Sn$_{3}$PtSe$_{8}$ in P$\bar{3}$m1, No. 164 by r²SCAN+rVV10 -> formation energy from the elements -0.44 eV/atom
TiSi$_{2}$C$_{3}$ in I$\bar{4}$m2, No. 119, (001)-plane biaxial strain: +1% by PBE -> ε$_{⊥}$ (normal to the (001) plane) -0.823 %
Hf2TiNb3N6 in P3m1 by MACE-MPA-0 (machine-learned potential) -> formation energy from the elements -1.40 eV/atom
CdZnSeTe in Pmm2, No. 25, (001)-plane biaxial strain: +2% by rev-vdW-DF2 -> elastic strain energy 3.654 meV/atom, mean in-plane stress σ$_{∥}$ (positive = tensile) 0.908 GPa
TiSiO$_{4}$ in F$\bar{4}$3m, No. 216 by GW (G0W0@PBE) -> calculated E$_{gap}$ 7.17 eV
MgZnSe$_{2}$ in P3m1, No. 156, +1.6% (0001) biaxial strain, out-of-plane dimension fixed by PBEsol (remark: without LO-TO splitting) -> highest-frequency Γ mode without LO–TO splitting 280 cm-1
cubic perovskite BaZrO$_{3}$, +2% (111) biaxial strain, out-of-plane dimension fixed by PBEsol -> elastic strain energy 13.35 meV/atom, mean in-plane stress σ$_{∥}$ (positive = tensile) 6.979 GPa
fluorite-type PtGa2 in Fm-3m, +0.8% biaxial strain in the (001) plane by LDA -> mean atomic volume 16.9 Å³ per atom [measured: unstrained PtGa2 (Fm-3m): volume 17.21 Å³/atom (diffraction)]